First-principles data

DFT-HSE06 predicts that ZnPbP2 (space group I-42d) (+3% biaxial strain in the (001) plane, other dimensions held) has a calculated direct gap Eg,dir of 0.265 eV, a strain-induced change in total energy of 18.81 meV atom⁻¹ and a direction-averaged in-plane stress σip (positive for tension) of 4.056 GPa.
DFT-HSE06 predicts that Cd5S3Se2 (space group I-4m2) (+1% uniaxial strain along [001]) has a calculated direct gap Eg,dir of 1.718 eV, a strain-induced change in total energy of 0.241 meV atom⁻¹ and a uniaxial stress (tension positive) of 0.292 GPa.
DFT-PBEsol gives AuAlTe2 (space group I-42d) a calculated direct gap Eg,dir of 0.243 eV.
r²SCAN+D3(BJ) gives γ-gallium(II) selenide (under uniaxial strain of -1% in the [1-100] direction) a calculated direct gap Eg,dir of 1.558 eV. As measured, unstrained GaSe (R3m) has a band gap of 2.0 eV.
DFT-HSE06 predicts that Pb4SnS3Se2 (space group #44) (-3% biaxial strain parallel to (100)) (remark: doubtful: the gap is so narrow that the bands may be crossed or inverted) has a calculated direct gap Eg,dir of 0.356 eV.
PBEsol+D3(BJ) predicts that MgGa2Se2Te2 (space group C2) has a calculated direct gap Eg,dir of 1.427 eV.
HISS+SOC predicts that caesium hexafluorobromate (space group #166) (+2.25% biaxial strain parallel to (11-20)) has a calculated direct gap Eg,dir of 5.814 eV, a strain-induced change in total energy of 0.925 meV atom⁻¹ and a direction-averaged in-plane stress σip (positive for tension) of 0.315 GPa.
DFT-PBEsol gives LiGa3As2Te2 (space group #115) a calculated direct gap Eg,dir of 0.570 eV.
DFT-HSE06 gives H4PbNCl3 (space group #146) a calculated direct gap Eg,dir of 3.755 eV.
DFT-HSE06 predicts that alpha-GeTe (space group R3m) (+1.8% shear strain between [11-20] and [1-100]) has a calculated direct gap Eg,dir of 1.100 eV.
GFN1-xTB (tight binding) predicts that 3R-tungsten diselenide (space group #160) (remark: doubtful: it relaxed to a cell whose proportions differ from the given one's by over 8%) has a calculated direct gap Eg,dir of 2.035 eV. Measurements on WSe2 (2H, P63/mmc) find a smallest direct gap of 1.73 eV.
DFT-r2SCAN gives Ba3In2O5Se (space group #123) a calculated direct gap Eg,dir of 0.930 eV.
DFT-HSE06 gives MgCd2S3 (space group #164) (+4.5% biaxial (0001) strain at constant perpendicular cell length) a calculated direct gap Eg,dir of 2.358 eV.
DD-r²SCANH predicts that Ga4BAs5 (space group #119) has a calculated direct gap Eg,dir of 1.176 eV.
DFT (LDA) predicts that digallium triselenide (space group #44) (fixed Ga2S3 cell) has a calculated direct gap Eg,dir of 0.586 eV. In the lab, unstrained Ga2Se3 (α, sphalerite, F-43m) shows a smallest direct gap of 2.1 eV.
PBEsol+D3(BJ) gives CdInAlSe3Te (space group #1) a calculated direct gap Eg,dir of 1.195 eV.